Crystal; Symmetry; System; Functional; Remark; Result; observed
monoclinic KAu(IO₃)₄; C2; -; DFT (r2SCAN); -; "mean K on-site force constant 27 N/m; mean Au on-site force constant 489 N/m; mean I on-site force constant 571 N/m; mean O on-site force constant 218 N/m"; -
monoclinic CsCO₂N₅; C2/c; holes; r2SCAN+SOC; The holes are so heavy that they may hop rather than move in bands, which the calculation assumes; "thermopower S with 1e+18 carriers/cm³ at 900 K 894 μV K⁻¹; thermopower S with 1e+19 carriers/cm³ at 900 K 695 μV K⁻¹; thermopower S with 1e+20 carriers/cm³ at 900 K 497 μV K⁻¹; thermopower S with 1e+21 carriers/cm³ at 900 K 297 μV K⁻¹"; -
tetragonal Al₂SbP; P4̄m2; T/K = 600; r2SCAN+rVV10; -; "percentage ratio of third-order to harmonic forces under classical thermal sampling 24; percentage contribution of four-phonon processes to the scattering of heat-carrying phonons 20; percent of lattice heat conduction due to interband phonon tunneling 0.00"; -
triclinic CuCo₂(AsO₄)₂; P1̄; -; r2SCAN+U and HSE06; -; "frequency of the most intense IR-active phonon 768 cm^-1; intensity of the strongest IR band 1239 km/mol; ΣI_IR 6667 km/mol; ω_LO,max 911 cm^-1"; -
tetragonal MgAs₂; I4₁22; -; DFT (r2SCAN); signs depend on the cell's orientation; e14 0.06 C m⁻²; -
BaMo3Te3; P63/m; -; r2SCAN+rVV10; -; "percentage change in lattice constant a for a volume change of 1% 0.44; per cent change in c-axis length for a unit-cell volume change of 1 per cent 0.12"; -
monoclinic Sb₂Se₃; P2₁/c; T/K = 300; r2SCAN+rVV10; -; "κ_lat 1.2 W/(m·K); lattice thermal conductivity κ_l in the absence of isotopic disorder 1.2 W/(m·K); κ_ph with boundary scattering for 100 nm grains 0.92 W/(m·K); phononic thermal diffusivity 0.85 mm²/s; volumetric heat capacity at constant volume 1.40 MJ/(m³ K); heat-capacity-weighted anharmonic phonon linewidth as a percentage of frequency 1.9"; Sb2Se3 (Pnma): thermal conductivity = 1 W/(m K) (300 K)
monoclinic NaTiVS₄; Cm; -; DFT (r2SCAN); -; "vibrational Helmholtz energy A_vib at 50 K 40 meV/atom; vibrational Helmholtz energy A_vib at 100 K 37 meV/atom; vibrational Helmholtz energy A_vib at 200 K 23 meV/atom; vibrational Helmholtz energy A_vib at 298 K -2 meV/atom; vibrational Helmholtz energy A_vib at 600 K -118 meV/atom; vibrational Helmholtz energy A_vib at 1000 K -331 meV/atom"; -
Zr6CuBi2; P-62m; -; DFT (r2SCAN); -; "relative increase in electrical resistivity with temperature at 300 K 0.36 % per K; ρ(77 K) 10 μΩ·cm; resistivity of a 8 nm nanowire along the most favorable of the three axes at 300 K 33 μΩ·cm; current-weighted electron mean free path at 300 K 3.5 nm; Drude lifetime τ_D at T = 300 K 10 fs; electron thermal conductivity k_e at 300 K (WF law) 12 W/(m·K)"; -
SrAcAl3O7; Cmm2; at 300 K; DFT (r2SCAN); -; "κ_L,a 3.6 W/(m·K); phonon thermal conductivity along b 4.3 W/(m·K); κ_lat (c axis) 3.6 W/(m·K)"; -
post-aragonite SrCO₃; -; holes; r2SCAN+SOC; -; "thermopower S with 1e+18 carriers/cm³ at 600 K 725 μV K⁻¹; thermopower S with 1e+19 carriers/cm³ at 600 K 527 μV K⁻¹; thermopower S with 1e+20 carriers/cm³ at 600 K 331 μV K⁻¹; thermopower S with 1e+21 carriers/cm³ at 600 K 154 μV K⁻¹"; -
tetragonal Ba₄SrF₁₀; I4/m; T/K = 300; DFT (r2SCAN); -; "phonon thermal conductivity in the a direction inside one 100 nm grain 2.9 W/(m·K); lattice thermal conductivity along the b axis within a single 100 nm grain 2.9 W/(m·K); intragrain lattice thermal conductivity along c for a grain size of 100 nm 3.1 W/(m·K)"; -
orthorhombic Ca₂MnAs₂; Ibam; -; DFT (r2SCAN); -; "average Ca vibrational frequency ω_av 162 cm^-1; average Mn vibrational frequency ω_av 183 cm^-1; average As vibrational frequency ω_av 141 cm^-1"; -
monoclinic GeAs; C2/m; electrons; HSE06+SOC; -; "thermopower S with 1e+18 carriers/cm³ at 900 K -610 μV K⁻¹; thermopower S with 1e+19 carriers/cm³ at 900 K -470 μV K⁻¹; thermopower S with 1e+20 carriers/cm³ at 900 K -285 μV K⁻¹; thermopower S with 1e+21 carriers/cm³ at 900 K -129 μV K⁻¹"; -
orthorhombic Cd₂BeO₃; Cmc2₁; holes; HSE06+SOC; -; "maximum S²σ/τ at 300 K 24 ×10¹⁰ W/(m K² s); maximum S²σ/τ at 600 K 49 ×10¹⁰ W/(m K² s); maximum S²σ/τ at 900 K 63 ×10¹⁰ W/(m K² s)"; -
monoclinic IrS₄; P2₁/c; T/K = 300; r2SCAN+rVV10; "metallic, and in good metals electrons carry most of the heat; the lattice part leaves out scattering by electrons, so may be too high"; "κ_L,a 6.2 W/(m·K); phonon thermal conductivity along b 18 W/(m·K); κ_lat (c axis) 21 W/(m·K)"; -